[DD-r²SCANH] C24H16S2 in P21/c, at 1 GPa: calculated smallest direct gap = 3.223 eV
[DD-r²SCANH] ZnV2O6 in C2, -3% uniaxial strain along [100]: calculated smallest direct gap = 4.524 eV; vs observed: unstrained ZnV2O6 (C2/m): smallest direct gap 2.6 eV (powder, diffuse reflectance)
[DFT-HSE06] Mg5TeSe4 in Immm, no. 71: calculated smallest direct gap = 1.645 eV, hole effective mass (harmonic mean over directions) = 0.429 m₀
[GW (G0W0 from HSE06)] silver bromide AgBr3 in R-3m, no. 166: calculated smallest direct gap = 2.033 eV
[DFT (LDA)] chalcopyrite CuGaS2: calculated smallest direct gap = 0.823 eV; vs observed: band gap 2.5 eV (chalcopyrite)
[DFT (LDA)] wurtzite GaP, [1-100]–[0001] shear strain: +1.5%: calculated smallest direct gap = 1.262 eV; vs observed: GaP (P63mc): band gap 2.19 eV (nanostructure, film, 10 K, photoluminescence excitation)
[HSE06+D3] SeO2 in P2_12_12_1, no. 19: calculated smallest direct gap = 4.879 eV, hole effective mass (harmonic mean over directions) = 4.772 m₀
[DSH] potassium tin arsenide K2SnAs2 in Ibam, no. 72: calculated smallest direct gap = 2.107 eV
[evGW0@r²SCAN] MgHgS2 in P3m1: calculated smallest direct gap = 1.987 eV
[GW (G0W0 from r²SCAN)] indium gallium selenide In3GaSe4 in R3m, no. 160, +2% biaxial strain in (0001), no Poisson relaxation: calculated smallest direct gap = 1.024 eV
[B3PW91] B3 MgTe: calculated smallest direct gap = 3.655 eV; vs observed: band gap 3.5 eV (quoted in the Experimental column of Table 1)
[DFT-r2SCAN] mercury cadmium sulfide HgCdS2 in R3m, no. 160, lattice fixed to that of HgZnS2: calculated smallest direct gap = 0.714 eV